First-principles data

## Ba$_{2}$RuTaO$_{6}$ [Fm$\bar{3}$m]
DFT-r2SCAN results
volume: 13 Å³ per atom

## SrHg$_{2}$Al$_{2}$ [Fmmm]
PET-OMAD-S (machine-learned potential) results
highest zone-centre vibration of the computed cell: 250.8 cm⁻¹

## Zr2NiGe [P21/m]
DFT (LDA) results
density of states within about 0.2 eV of the Fermi level: 0.973 states/eV per atom

## LaY$_{3}$Se$_{8}$ [Cm]
DFT-PBEsol results
mean electron mass: 0.37 electron masses

## delafossite LaCuO$_{2}$
PBEsol+D3(BJ) results
volume: 17 Å³ per atom
lab value: volume 18.10 Å³/atom (diffraction)

## MgZnPbSnS4 [P2/m], +2.4% uniaxial strain along [010]
r2SCAN+rVV10 results
volume: 21 Å³ per atom

## HfSi (hafnium monosilicide) [Cmcm]
DFT-r2SCAN results
density of states within about 0.2 eV of the Fermi level: 0.243 states/eV per atom
Drude plasma energy (mean over directions): 3.831 eV
resistivity times mean free path, ρλ (mean over directions): 23.52 10⁻¹⁶ Ω m²

## GaAl2P3 [P3m1], -1.6% uniaxial strain along [0001]
DFT-PBEsol results
energy relative to the unstrained cell: 2.533 meV/atom
uniaxial stress, positive in tension: -2.419 GPa